{"formula": "Co3ScB2", "sg": "P6/mmm", "xc": "r²SCAN", "volume [Å³/atom]": 10.0, "observed": "volume = 10.27 Å³/atom (diffraction)"}
{"formula": "ZrGa12", "sg": "Fm-3m", "xc": "HISS", "volume [Å³/atom]": 22.0}
{"formula": "Al4Cu5Pt", "sg": "P3m1", "xc": "PBEsol", "volume [Å³/atom]": 13.5}
{"formula": "PdLa4PS2", "sg": "P2/m", "xc": "r²SCAN", "volume [Å³/atom]": 26.8}
{"formula": "PbPdHf", "sg": "Pnma", "xc": "PBEsol", "volume [Å³/atom]": 20.5}
{"formula": "GaNiPtCo", "sg": "P4/nmm", "xc": "HSE06", "remark": "doubtful: it relaxed to a cell whose proportions differ from the given one's by over 8%", "volume [Å³/atom]": 13.1}
{"formula": "HfZr2CoNi2Al3", "sg": "Amm2", "case": "-2% biaxial strain in the (001) plane", "xc": "SOGGA", "volume [Å³/atom]": 15.0}
{"formula": "AlTaSi", "sg": "P3112", "xc": "PBEsol", "volume [Å³/atom]": 15.3}
{"formula": "C6H5PO3", "sg": "P21/m", "case": "at 1 GPa", "xc": "r2SCAN+D3(BJ)", "volume [Å³/atom]": 10.0}
{"formula": "Zn2PdCu3Ca", "sg": "Fmm2", "case": "under biaxial strain of -0.8% in the (001) plane", "xc": "PBEsol", "volume [Å³/atom]": 14.7}
{"formula": "MoNbTi2S8", "sg": "Pmm2", "case": "[100] axis strained uniaxially by -1%", "xc": "rev-vdW-DF2", "volume [Å³/atom]": 18.6}
{"formula": "BaIrSn", "sg": "P4/nmm", "xc": "HSE06", "volume [Å³/atom]": 28.6}
{"formula": "ordered Sn1.25Si0.75Pb", "sg": "P3m1", "xc": "PBEsol", "volume [Å³/atom]": 32.6}
{"formula": "AgPt", "sg": "R-3m", "case": "under an applied pressure of 2.5 GPa", "xc": "r²SCAN", "volume [Å³/atom]": 15.8}
{"formula": "C9H7N5", "sg": "P-1", "case": "under an applied pressure of 3 GPa", "xc": "rVV10", "volume [Å³/atom]": 8.7, "observed": "C9H7N5 (P-1) at ambient pressure: volume = 10.68 Å³/atom (293 K, diffraction)"}
{"formula": "AgScSi", "sg": "P-62m", "xc": "r²SCAN", "volume [Å³/atom]": 17.7}
{"formula": "Y2Ga4ScAlN8", "sg": "Amm2", "case": "-3% uniaxial strain along [001]", "xc": "PBEsol", "volume [Å³/atom]": 12.9}
{"formula": "SnHf3Se7Te", "sg": "P3m1", "case": "under biaxial strain of +1.6% in the (0001) plane", "xc": "rev-vdW-DF2", "volume [Å³/atom]": 26.6}
{"formula": "PbCsBr3", "sg": "P4/mbm", "case": "under biaxial strain of +1.2% in the (001) plane", "xc": "HSE06", "volume [Å³/atom]": 42.0, "observed": "unstrained PbCsBr3 (Pnma): volume = 39.66 Å³/atom (293 K, diffraction)"}
{"formula": "ZnSc2GdN", "sg": "P4/mmm", "case": "under an applied pressure of 10 GPa", "xc": "HSE06", "volume [Å³/atom]": 17.3}
{"formula": "ordered Ru2Si0.5Ge0.5", "sg": "Pmn21", "xc": "PBEsol", "volume [Å³/atom]": 13.2}
{"formula": "Al5Mn2Sc", "sg": "I4/mmm", "case": "under biaxial strain of -0.8% in the (001) plane", "xc": "PET-OMat-S (machine-learned potential)", "volume [Å³/atom]": 15.1}
{"formula": "Bi4As2Se3", "sg": "P-3m1", "case": "[1-100] axis strained uniaxially by +1.5%", "xc": "HSE06+D3", "volume [Å³/atom]": 28.0}
{"formula": "PbAu4", "sg": "I4/m", "xc": "r²SCAN", "volume [Å³/atom]": 20.1}
{"formula": "Na2TeF6", "sg": "P-31m", "case": "P-31m order with 67% unlike pairs", "xc": "PET-MAD-S 1.6+D3(BJ) (machine-learned potential)", "volume [Å³/atom]": 14.1}
{"formula": "Ga5RhU", "sg": "P4/mmm", "case": "[100] axis strained uniaxially by +0.8%", "xc": "HSE06", "volume [Å³/atom]": 17.8}
{"formula": "MgZnS2", "sg": "P-4m2", "case": "+1.5% biaxial strain in the (001) plane", "xc": "LDA", "volume [Å³/atom]": 20.3}
{"formula": "Li", "sg": "Fm-3m", "xc": "r2SCAN-L", "volume [Å³/atom]": 19.2, "observed": "volume = 21.35 Å³/atom (diffraction)"}
{"formula": "AuAg7", "sg": "C2/m", "xc": "HISS", "volume [Å³/atom]": 17.7}
{"formula": "Zn6TiY5", "sg": "Immm", "xc": "r²SCAN", "volume [Å³/atom]": 21.2}
{"formula": "MnRbSb", "sg": "P4/nmm", "xc": "WC", "remark": "not the ground state", "volume [Å³/atom]": 30.4, "observed": "volume = 31.60 Å³/atom (diffraction)"}
{"formula": "KCN", "sg": "Cc", "case": "under an applied pressure of 0.5 GPa", "xc": "SOGGA", "volume [Å³/atom]": 21.7}